Calculated properties

Crystal  Space group  Functional  Remark  Result  observed
Ni2CuSn  I-4m2  PET-OMat-S (machine-learned potential)  without LO-TO splitting  highest phonon wavenumber at q = 0 (without LO–TO splitting) 225 cm^-1  -
IrAsTe  P213  DFT-LDA  doubtful: it includes the strain energy of another functional's geometry  enthalpy of formation -0.4 eV atom⁻¹  -
Rb2TiCl6  P-3m1  r2SCAN+SOC  -  average volume per atom 27 Å³ per atom  Rb2TiCl6 (Fm-3m): volume 27.13 Å³/atom (diffraction)
Pb4ZnS5  I4  DFT (PBEsol)  -  calculated minimum direct energy gap 1.059 eV  -